Calculated properties

| Crystal | Space group | Case | Functional | Remark | Result | expt. |
|---|---|---|---|---|---|---|
| Hf4GeSn3 | P-43m | - | HSE | - | volume 33.3 Å³ per atom | - |
| WMoGe2Si2 | Cm | - | r²SCAN | - | energy of formation -0.17 eV per atom | - |
| SrInAlTe2Se2 | Pnc2 | - | r2SCAN+D3(BJ)-ATM | - | mean electron mass 0.26 electron masses | - |
| Mg2NiZn | Fm-3m | - | PET-OMat-S (machine-learned potential) | - | shear modulus (Hill average) 33.08 GPa; Young's modulus (Hill average) 85.83 GPa; elastic constant C11 87.20 GPa; elastic constant C12 62.30 GPa; elastic constant C44 62.08 GPa; Poisson's ratio (Hill average) 0.297 | - |
| KIrS2 | P-3m1 | - | PET-MAD-S 1.6 (machine-learned potential) | - | volume 20.3 Å³ per atom | - |
| BaSrZn4In2Ga2 | Amm2, No. 38 | lattice parameters set to BaSrMg4In2Ga2 values | r²SCAN | - | mean distance to the nearest neighbour 2.891 Å; mean distance from the Zn site to its 8 nearest neighbours 3.031 Å | - |
| Li5NCl2 | R-3m | - | GGA-PBEsol | - | energy of formation -1.16 eV per atom | - |
| KYSTe | R3m, No. 160 | - | PET-MAD-S 1.6 (machine-learned potential) | - | lowest optical phonon at the zone centre (negative if imaginary) 100.6 cm⁻¹ | - |
| V2NSb | P6_3/mmc, No. 194 | - | HISS+SOC | - | density of states within about 0.2 eV of the Fermi level 0.539 states/eV per atom | - |
| Sr4SbBiO | I4mm, No. 107 | - | r2SCAN+D3(BJ)-ATM | without LO-TO splitting | top optical phonon 292 cm⁻¹ | - |
| Ba2TiCuN | P4/mmm | - | MACE-MPA-0 (machine-learned potential) | - | elastic constant C44 21.49 GPa; Poisson's ratio (Hill average) 0.271; longitudinal speed of sound in a polycrystal 3.761 km/s; transverse speed of sound in a polycrystal 2.107 km/s; elastic Debye temperature 230.7 K | - |
| Pb3Sn3S4Se2 | P3m1, No. 156 | -1% [0001] uniaxial strain | GGA-PBEsol | without LO-TO splitting | top optical phonon 231 cm⁻¹ | - |
| Ni5Al3 | Cmmm | +1% biaxial strain in the (100) plane | EAM (force field) | - | volume 11.2 Å³ per atom | - |
| Zr4TeSe7 | P3m1, No. 156 | - | rVV10 | - | energy of formation -1.25 eV per atom | - |
| HfTiSn2 | P4/mmm | - | r2SCAN-L | - | volume 20.7 Å³ per atom | - |
| Rb2MgCdF6 | Fm-3m | - | GGA-PBEsol | without LO-TO splitting | top optical phonon 486 cm⁻¹ | - |
| Na6OTe2 | P-3m1, No. 164 | - | PBEsol+D4 | - | bulk modulus 27 GPa | - |
| Ta2AgPt5 | P4/mmm, No. 123 | - | GGA-PBEsol | - | energy of formation -0.58 eV per atom | - |
| As2O2Se | I4/mmm, No. 139 | - | r²SCAN | - | density of states within about 0.2 eV of the Fermi level 0.040 states/eV per atom | - |
| Ba2RuInO6 | Fm-3m | +0.5% biaxial strain in the (111) plane | PBEsol+DMFT | not the ground state | largest lasting moment of a d shell in the paramagnet 2.375 μB; largest instantaneous moment of a d shell 2.684 μB | - |
| NaNbS3 | R-3, No. 148 | - | GGA-PBEsol | without LO-TO splitting | top optical phonon 402 cm⁻¹ | - |
| TiW4 | R-3m, No. 166 | - | r²SCAN | - | density 16.45 g/cm³; mean distance to the nearest neighbour 2.717 Å; lattice constant a 4.461 Å; lattice constant c 13.77 Å; mean distance from the W site to its 8 nearest neighbours 2.735 Å | - |
| Li2O (lithia) | P4_2/mnm, No. 136 | relaxed from the Pnnm structure | GGA-PBEsol | - | volume 9.4 Å³ per atom | Li2O (Fm-3m): volume 8.26 Å³/atom (diffraction) |
| α-tellurium dioxide | - | -1.2% [100] uniaxial strain | r²SCAN | without LO-TO splitting | top optical phonon 780 cm⁻¹ | unstrained TeO2 (alpha-TeO2 tetragonal, P41212): highest zone-centre phonon 784 cm⁻¹ (single crystal, polarized Raman) |
| gamma-titanium aluminide | P4/mmm, No. 123 | - | GGA-PBEsol | - | density of states within about 0.2 eV of the Fermi level 0.903 states/eV per atom; mean Fermi velocity 3.688 10⁵ m/s; shear modulus (Hill average) 73.08 GPa; Young's modulus (Hill average) 182.4 GPa; elastic constant C11 210.9 GPa; elastic constant C12 61.25 GPa | TiAl (L1_0 (gamma), P4/mmm): Young's modulus 176.9 GPa (polycrystal, 298 K, single-phase, composition off-stoichiometric, as extruded, tensile test); TiAl (γ, P4/mmm): shear modulus 70.1 GPa |
| BaO2 (barium peroxide) | C2/m, No. 12 | - | r²SCAN | doubtful: two programs disagree under PBEsol | volume 16.6 Å³ per atom | BaO2 (I4/mmm): volume 16.33 Å³/atom (diffraction) |
| Ga2SiS | I-42d, No. 122 | -1% [100] uniaxial strain | r²SCAN | - | static permittivity 13.9 | - |
| TaNb2 | Cmcm, No. 63 | - | r2SCAN+SOC | - | volume 18.0 Å³ per atom | - |
| Ca2MgGa3 | R-3m, No. 166 | - | PET-MAD-S 1.6 (machine-learned potential) | - | energy of formation -0.44 eV per atom | - |
| Sr6Ag3AlSn2 | C2 | -1% uniaxial strain along [001] | HSE | - | computed band gap 0.00 eV | - |
| Mg2Zn3CdSe4Te2 | P1, No. 1 | - | r²SCAN | - | static permittivity 9.0 | - |
| BaLaAuS2Se | Cmcm, No. 63 | - | r2SCAN+D4 | - | hole mass (harmonic mean over directions) 0.654 m_e | - |